Calculated properties

Sm7Tl6Si2 (Cmmm)
functional: the Hubbard-I limit (on PBEsol, with multiplets scaled to measurement)
height of the empty 4f level above the Fermi level: 0.64 eV
valence of the lanthanide in the Hubbard-I limit: 3